Q: What does HSE06 give for LiCu$_{2}$Si in Fm-3m, no. 225?
A: The DOS within ~0.2 eV of E$_{F}$ is 0.188 states/eV per atom and the ⟨v$_{F}$⟩ is 12.90 10⁵ m/s.

Task: estimate the PBEsol result for NaGaI$_{4}$ in I-4, no. 82.
Answer: calculated E$_{g}$^dir 2.979 eV

Task: estimate the r2SCAN result for Li$_{3}$AgSn$_{2}$O$_{6}$ in P2$_{1}$, no. 4.
Answer: density ρ 4.731 g cm⁻³, mean nearest-neighbour distance 1.988 angstrom, lattice constant a 6.629 angstrom, unit cell dimension b 4.642 angstrom, lattice parameter c 10.54 angstrom and β (conventional cell) 91.01 deg

Task: estimate the WC result for Sn$_{3}$Pb$_{3}$Si$_{2}$ in P3m1, no. 156 (+1% (0001) biaxial strain, out-of-plane dimension fixed).
Answer: DOS within ~0.2 eV of E$_{F}$ 0.224 states/eV per atom

Q: What does PET-OMat-S (machine-learned potential) give for HfTi$_{2}$AlB in P4/mmm, no. 123?
A: The minimum optical phonon frequency ω$_{min}$ at the Γ point (imaginary modes negative) is 158.2 cm^-1.

Q: What does PBEsol give for cubic boron monophosphide (under uniaxial strain of -1.2% in the [001] direction)?
A: The V/N is 11.5 Å³/atom.
In experiments on unstrained BP (F-43m), the volume is 11.77 Å³/atom (diffraction).

Task: estimate the WC result for ordered Sc$_{0.25}$Ga$_{0.25}$Al$_{0.5}$N in P3m1, no. 156 (under 1.5 GPa).
Answer: V/N 11.6 Å³/atom

Task: estimate the r2SCAN result for HfIr2Ga in I4/mmm (-2.4% biaxial strain in the (001) plane).
Answer: V/N 15.2 Å³/atom